Computed values

With SevenNet-0 (machine-learned potential), we obtain for TiAg3 (space group Pm-3m, cubic) a GH of 21.31 GPa, an E_Hill of 59.30 GPa, a second-order elastic constant C11 of 109.3 GPa, a second-order elastic constant C12 of 81.86 GPa, a second-order elastic constant C44 of 28.60 GPa and a Poisson's ratio (Hill) of 0.391.

Calculations on CaMg2As2 (space group P-3m1, trigonal) with r²SCAN yield a GH of 40.93 GPa, an E_Hill of 98.41 GPa, a second-order elastic constant C11 of 114.3 GPa, a second-order elastic constant C12 of 35.81 GPa and a second-order elastic constant C13 of 25.77 GPa.

With PBEsol, we obtain for MgNi2O3 (space group P-3m1, trigonal) a GH of 94.23 GPa, an E_Hill of 243.8 GPa, a second-order elastic constant C11 of 324.1 GPa, a second-order elastic constant C12 of 133.5 GPa, a second-order elastic constant C13 of 141.2 GPa and a second-order elastic constant C33 of 295.6 GPa.

In the lab, Sn3N4 (Fd-3m) shows a shear modulus of 64 GPa (γ, spinel, nanoindentation). With SevenNet-l3i5+D3(BJ) (machine-learned potential), we obtain for spinel tin(IV) nitride a GH of 78.47 GPa, an E_Hill of 203.2 GPa, a second-order elastic constant C11 of 239.6 GPa, a second-order elastic constant C12 of 127.8 GPa and a second-order elastic constant C44 of 98.48 GPa.

Calculations on BaTi2SnO6 (space group Fm-3m, cubic) with SevenNet-0 (machine-learned potential) yield a GH of 89.53 GPa, an E_Hill of 226.9 GPa, a second-order elastic constant C11 of 270.5 GPa, a second-order elastic constant C12 of 108.7 GPa and a second-order elastic constant C44 of 95.80 GPa.

With MACE-MPA-0 (machine-learned potential), we obtain for Mn2YNbO6 (space group Cc, monoclinic) a GH of 23.70 GPa, an E_Hill of 65.98 GPa, a Poisson's ratio (Hill) of 0.392, a vL (polycrystal) of 5.431 km s⁻¹, a transverse wave speed cT in a polycrystalline solid of 2.287 km s⁻¹ and a θD from the mean sound velocity of 317.9 K.

With PET-OMat-S (machine-learned potential), we obtain for WNb3Mo2C3 (space group P3m1) a GH of 115.5 GPa, an E_Hill of 298.6 GPa, a second-order elastic constant C11 of 431.5 GPa, a second-order elastic constant C12 of 130.9 GPa, a second-order elastic constant C13 of 153.7 GPa and a second-order elastic constant C33 of 418.3 GPa.

With SevenNet-l3i5 (machine-learned potential), we obtain for RuCo (space group Cmmm, orthorhombic) (remark: doubtful: it relaxed to a cell whose proportions differ from the given one's by over 8%) a GH of 85.48 GPa and an E_Hill of 230.1 GPa.

With r²SCAN, we obtain for BaCaZr2O6 (space group P4/mmm) a GH of 86.19 GPa, an E_Hill of 220.3 GPa, a second-order elastic constant C11 of 332.3 GPa, a second-order elastic constant C12 of 85.96 GPa and a second-order elastic constant C13 of 78.81 GPa.

With PET-OMat-S (machine-learned potential), we obtain for ordered Mg0.5Cd0.25Zn0.25S (space group Pm, monoclinic) a GH of 21.43 GPa and an E_Hill of 57.08 GPa.

With PET-MAD-S 1.6 (machine-learned potential), we obtain for Y3Sc4N7 (space group R-3m, rhombohedral) (R-3m order with 43% unlike pairs) a GH of 137.7 GPa, an E_Hill of 323.6 GPa, a configurational energy (R3m ordering taken as zero) of -0.833 meV/atom, a Poisson's ratio (Hill) of 0.175, a vL (polycrystal) of 8.304 km s⁻¹ and a transverse wave speed cT in a polycrystalline solid of 5.211 km s⁻¹.

Measurements on CdS (P63mc) find a shear modulus of 15 GPa, a Young's modulus of 45 GPa, a Poisson's ratio of 0.364 (isotropic average of measured elastic constants) and a longitudinal speed of sound of 4.5 km/s (single crystal, 300 K, piezoelectrically active mode). Measurements on CdS (hexagonal, class 6mm, P63mc) find a transverse speed of sound of 1800 m/s (piezoelectrically stiffened shear mode v4D). Measurements on CdS (wurtzite, P63mc) find a Debye temperature of 215 K (calorimetric, low-temperature limit). With PBE, we obtain for B1 cadmium sulphide a GH of 33.74 GPa, an E_Hill of 87.58 GPa, a Poisson's ratio (Hill) of 0.298, a vL (polycrystal) of 4.513 km s⁻¹, a transverse wave speed cT in a polycrystalline solid of 2.421 km s⁻¹ and a θD from the mean sound velocity of 292.5 K.

Calculations on W3Mo2CrN6 (space group C2/m) with MACE-MPA-0 (machine-learned potential) yield a GH of 188.9 GPa, an E_Hill of 490.4 GPa, a Poisson's ratio (Hill) of 0.298, a vL (polycrystal) of 7.256 km s⁻¹, a transverse wave speed cT in a polycrystalline solid of 3.893 km s⁻¹ and a θD from the mean sound velocity of 605.5 K.

Experimentally, BN (cubic, F-43m) has a shear modulus of 409 GPa. Experimentally, BN (hexagonal, P63/mmc) has a Young's modulus of 84 GPa (ceramic, hot-pressed, parallel direction). With rev-vdW-DF2, we obtain for r-boron nitride (space group R3m, rhombohedral) a GH of 96.54 GPa, an E_Hill of 235.5 GPa, a second-order elastic constant C11 of 891.7 GPa, a second-order elastic constant C12 of 198.7 GPa and a second-order elastic constant C13 of -0.38 GPa.

Calculations on half-Heusler lithium zinc phosphide (on the lattice of LiZnAs) with LDA yield a GH of 45.51 GPa, an E_Hill of 103.2 GPa, a second-order elastic constant C11 of 107.2 GPa, a second-order elastic constant C12 of 16.97 GPa and a second-order elastic constant C44 of 45.78 GPa.

Measurements on Se (P3121) find a shear modulus of 9 GPa, a Young's modulus of 23.4 GPa (hexagonal, isotropic average of single-crystal elastic constants, ultrasonics), a C11 of 18.7 GPa (hexagonal, single crystal, 300 K), a C12 of 6.6 GPa (at room temperature, on a single crystal) and a C13 of 20.2 GPa (at room temperature, on a single crystal). With LDA, we obtain for Se (space group P3121) a GH of 26.46 GPa, an E_Hill of 64.79 GPa, a second-order elastic constant C11 of 53.70 GPa, a second-order elastic constant C12 of 15.13 GPa and a second-order elastic constant C13 of 35.25 GPa.

With PET-OMAD-S+D3(BJ) (machine-learned potential), we obtain for In3GaTe4 (space group Cm) a GH of 15.51 GPa and an E_Hill of 39.82 GPa.

With PET-OMat-S (machine-learned potential), we obtain for RuIrNi (space group I4mm, tetragonal) a GH of 148.2 GPa, an E_Hill of 374.6 GPa, a second-order elastic constant C11 of 506.3 GPa, a second-order elastic constant C12 of 124.2 GPa, a second-order elastic constant C13 of 196.9 GPa and a second-order elastic constant C33 of 342.8 GPa.

With PET-OMAD-S (machine-learned potential), we obtain for Ga4PN3 (space group P-43m, cubic) (on the lattice of Ga4AsN3) a GH of 75.07 GPa, an E_Hill of 186.1 GPa, a second-order elastic constant C11 of 187.7 GPa, a second-order elastic constant C12 of 84.99 GPa and a second-order elastic constant C44 of 96.83 GPa.

Calculations on SnSi5 (space group P3m1, trigonal) with PBEsol yield a GH of 46.13 GPa, an E_Hill of 115.8 GPa, a second-order elastic constant C11 of 141.6 GPa, a second-order elastic constant C12 of 50.97 GPa, a second-order elastic constant C13 of 40.14 GPa and a second-order elastic constant C33 of 165.8 GPa.

With MACE-MPA-0 (machine-learned potential), we obtain for Sr2PbHfO6 (space group Fm-3m, cubic) a GH of 74.55 GPa, an E_Hill of 190.7 GPa, a second-order elastic constant C11 of 271.3 GPa, a second-order elastic constant C12 of 79.67 GPa, a second-order elastic constant C44 of 62.98 GPa and a Poisson's ratio (Hill) of 0.279.

With MACE-MPA-0 (machine-learned potential), we obtain for AgCu3Ni2Sn2 (space group Amm2) a GH of 37.21 GPa, an E_Hill of 100.3 GPa, a Poisson's ratio (Hill) of 0.348, a vL (polycrystal) of 4.160 km s⁻¹, a transverse wave speed cT in a polycrystalline solid of 2.010 km s⁻¹ and a θD from the mean sound velocity of 274.4 K.

With PET-OMat-S (machine-learned potential), we obtain for NbMoCo2 (space group Cmmm) a GH of 74.59 GPa, an E_Hill of 200.8 GPa, a Poisson's ratio (Hill) of 0.346, a vL (polycrystal) of 5.801 km s⁻¹, a transverse wave speed cT in a polycrystalline solid of 2.816 km s⁻¹ and a θD from the mean sound velocity of 395.3 K.

Calculations on PrLaAl2Si2 (space group Imm2, orthorhombic) with PET-OMat-S (machine-learned potential) yield a GH of 53.45 GPa, an E_Hill of 131.2 GPa, a Poisson's ratio (Hill) of 0.227, a vL (polycrystal) of 5.621 km s⁻¹, a transverse wave speed cT in a polycrystalline solid of 3.341 km s⁻¹ and a θD from the mean sound velocity of 389.9 K.

With MACE-MPA-0 (machine-learned potential), we obtain for Li4Cl3Br (space group C2/m) a GH of 19.80 GPa and an E_Hill of 49.72 GPa.

Calculations on Cu5NiSn2 (space group Amm2, orthorhombic) with PET-OMat-S (machine-learned potential) yield a GH of 42.06 GPa and an E_Hill of 112.3 GPa.

Calculations on BaPbZr2O6 (space group P4/mmm, tetragonal) with PBEsol yield a GH of 87.48 GPa, an E_Hill of 223.3 GPa, a second-order elastic constant C11 of 318.9 GPa, a second-order elastic constant C12 of 92.17 GPa and a second-order elastic constant C13 of 87.34 GPa.

With PET-OMat-S (machine-learned potential), we obtain for GdY (space group R-3m, rhombohedral) (remark: not the ground state) a GH of 15.77 GPa, an E_Hill of 40.90 GPa, a second-order elastic constant C11 of 61.62 GPa, a second-order elastic constant C12 of 23.28 GPa, a second-order elastic constant C13 of 17.10 GPa and a second-order elastic constant C33 of 63.62 GPa.

Calculations on ordered Zn0.2Hg0.8S (space group I-4m2, tetragonal) with Stillinger-Weber (force field) yield a GH of 21.82 GPa, an E_Hill of 59.45 GPa, a second-order elastic constant C11 of 112.2 GPa, a second-order elastic constant C12 of 48.00 GPa, a second-order elastic constant C13 of 58.38 GPa and a second-order elastic constant C33 of 94.96 GPa.

With SevenNet-l3i5 (machine-learned potential), we obtain for BiInGa2O6 (space group R3, rhombohedral) a GH of 52.57 GPa, an E_Hill of 141.0 GPa, a second-order elastic constant C11 of 247.9 GPa, a second-order elastic constant C12 of 130.9 GPa, a second-order elastic constant C13 of 96.66 GPa and a second-order elastic constant C33 of 203.4 GPa.

With PBE, we obtain for KLaSn2O6 (space group P4/mmm) a GH of 82.54 GPa, an E_Hill of 207.4 GPa, a second-order elastic constant C11 of 263.1 GPa, a second-order elastic constant C12 of 71.46 GPa and a second-order elastic constant C13 of 84.04 GPa.

With Stillinger-Weber (force field), we obtain for ordered Cd0.75Zn0.25S0.75Se0.25 (space group Imm2, orthorhombic) a GH of 38.01 GPa, an E_Hill of 95.30 GPa, a maximum zone-centre vibrational frequency of the computational cell of 414.1 cm-1 and a configurational energy (R3m ordering taken as zero) of 1.136 meV/atom.